Simulation summary

B20 MnSi [P213], (001) surface, 4.5 Å film by GGA-PBEsol -> surface energy per unit area 2.43 J m-2
As2Te3, S substituting for As (3-fold site) in a sheet, 25% S by rSCAN (remark: doubtful) -> work function φ 4.56 eV
AlGa₂InP₄ [Amm2] by SCAN (remark: doubtful: it includes the strain energy of another functional's geometry) -> formation energy per atom -0.48 eV/atom
B2AsSb [P3m1] by SevenNet-0+D3(BJ) (machine-learned potential) -> cell volume per atom 15.8 Å^3/atom
TiZrHf₂O₈ [Pm], neutral O vacancy (site 6 of 8), 24-atom supercell by GGA-PBE (remark: doubtful) -> calculated maximum gap around the Fermi energy 2.565 eV, calculated energy separation between the highest filled and lowest empty states 0.662 eV
Al₃Cu₂Ir [Cmmm] by GGA-PBEsol (remark: without LO-TO splitting) -> top zone-centre optical mode 352 cm-1
rutile tin(IV) oxide [P4₂/mnm], (0 0 1) surface, t_film = 8.0 Å by r²SCAN (remark: doubtful: it includes the strain energy of another functional's geometry) -> surface energy per unit area 2.23 J m-2
InAl₂Sc₃N₆ [Cm] by HSE06 -> calculated Eg 2.38 eV
GaIn₃Se₃S [Cm] by rev-vdW-DF2 -> calculated Eg 0.33 eV
Cd [Fm-3m], (111) surface, 7.6 Å film by GGA-PBEsol (remark: doubtful) -> surface energy per unit area 0.48 J m-2; vs lab value: Cd (phase not stated): mean surface energy 0.67 J/m² (573 K)
ScInN₂ [Pna2₁], (0 1 0) surface, t_film = 3.5 Å by GGA-PBEsol -> average distance from each atom to its closest neighbor 2.004 Å, height difference between the highest and lowest nuclei in the film 1.805 Å, smallest interatomic separation 1.985 Å
rhombohedral sodium metaniobate [R3c] by SevenNet-l3i5 (machine-learned potential) -> cell volume per atom 12.6 Å^3/atom; vs lab value: volume 11.93 Å³/atom (84 K, diffraction)